DFT results

According to PBE+D3(BJ), the point defect Br_Se (site 3 of 4) in Ga₂TeSe (P3m1, trigonal) (site fraction 1/12) (remark: doubtful) has a net spin moment of the cell of 0.121 μB and a largest spin moment on one atom of 0.009 μB.
At the PBE+SOC level, the GaAl₂PAs₂(010) surface (Imm2, orthorhombic) (film thickness 6.0 Å) shows an ionization energy of 5.35 eV.
According to PBE, the Nb₅VN₃(010) surface (Cm, monoclinic) (film thickness 13.7 Å) has a work function of 3.82 eV.
Experiment gives AlSb (F-43m) a bulk modulus of 59.3 GPa (sphalerite, 300 K, from elastic constants, ultrasonic wave propagation). According to PBE+D4, aluminium antimonide has a bulk modulus of 55 GPa.
At the MACE-MPA-0 (machine-learned potential) level, the (10-11) surface of PdNi4 (R-3m) (6.7 Å film) shows a surface energy of 2.20 J/m².
At the r²SCAN level, a film, in (001) orientation, of AgCu (thickness: approx. 9 Å) shows a theoretical band gap of 0.00 eV.
At the LDA level, the point defect Ga_Si (next to 4 Si) in SnSi₇ (P4̄3m, cubic) (site fraction 1/28) (remark: doubtful: it includes the strain energy of another functional's geometry) shows a substitution energy of 0.34 eV.
According to PBE, the HfPdSi(001) surface (Pnma, orthorhombic) (film thickness 15.2 Å) has a work function of 3.82 eV.
At the HSE06@PBE level, the (001) surface of ZnSeO4 (P2/c) (4.8 Å film) (remark: doubtful: the cells may differ in a second way, such as a distortion that only some of them made, so their differences needn't come from the stated change) shows a theoretical band gap of 4.88 eV.
According to PBE, the zirconium titanate(001) surface (P2/c, monoclinic) (film thickness 7.7 Å) has an electron affinity of 3.75 eV.
At the EAM (force field) level, the PdNi(001) surface (C2/m, monoclinic) (film thickness 8.6 Å) shows a surface energy of 1.81 J/m².
According to PET-MAD-S 1.6+D3(BJ) (machine-learned potential), BiSbI₆ (P312, trigonal) has a bulk modulus of 11 GPa.
At the r2SCAN+SOC level, the (100) surface of HfZrN (Pmn21) (4.9 Å film) (remark: doubtful: it includes the strain energy of another functional's geometry) shows a surface energy of 2.40 J/m².
According to PBE+D3(BJ), a neutral Ga vacancy in In3GaSe4 (P3m1) (32-atom cell) (remark: doubtful: the moment doesn't fit the electron count, so bands are partly filled on this k-mesh) has a net spin moment of the cell of 0.772 μB and a largest spin moment on one atom of 0.049 μB.
At the LDA level, Co₄GeSi₃ (Pm, monoclinic) shows a density of states within about 0.4 eV of the Fermi level of 0.571 states/eV per atom and a largest spin moment on one atom of 0.000 μB.
At the PBE level, the Ti₂SiGe(100) surface (C2/m, monoclinic) (film thickness 8.7 Å) (remark: doubtful: it includes the strain energy of another functional's geometry) shows a surface energy of 1.00 J/m².
At the r²SCAN level, the (111) face of vacancy-ordered double perovskite cesium hexaiodotellurate(IV) (film thickness 13.4 Å) shows an electron affinity of 4.21 eV.
At the PET-MAD-S 1.6 (machine-learned potential) level, Na₂Au₃ (Immm, orthorhombic) shows a bulk modulus of 46 GPa.
At the MACE-MPA-0 (machine-learned potential) level, the point defect Ga_Si (site 1 of 2) in GeSi₃O₈ (Immm, orthorhombic) (site fraction 1/9) shows a substitution energy of 3.34 eV.
At the HSE06 level, the point defect C_N (next to 3 Ge) in Ge₃Si₃N₈ (P6̄, hexagonal) (site fraction 1/16) shows a theoretical gap between filled and empty levels of 1.865 eV, a net spin moment of the cell of 1 μB and a largest spin moment on one atom of 0.410 μB.
According to PET-OMat-S (machine-learned potential), Zr₃Si₃N₈ (R3, rhombohedral) has a volume of 12.0 Å³ per atom.
Measurements on CuAlS2 (I-42d) find a = 5.323 Å. At the r²SCAN level, chalcopyrite copper aluminium disulphide shows a lattice constant a of 5.293 Å and a lattice constant c of 10.46 Å.
According to PBE+D4, the strontium monosilicide(100) surface (Cmcm, orthorhombic) (film thickness 9.4 Å) (remark: doubtful: it includes the strain energy of another functional's geometry) has a surface energy of 1.03 J/m².
At the BLYP level, the neutral point defect Va_C in Ge₇C (P4̄3m, cubic) (32-atom supercell) shows a density of states within about 0.4 eV of the Fermi level of 0.282 states/eV per atom.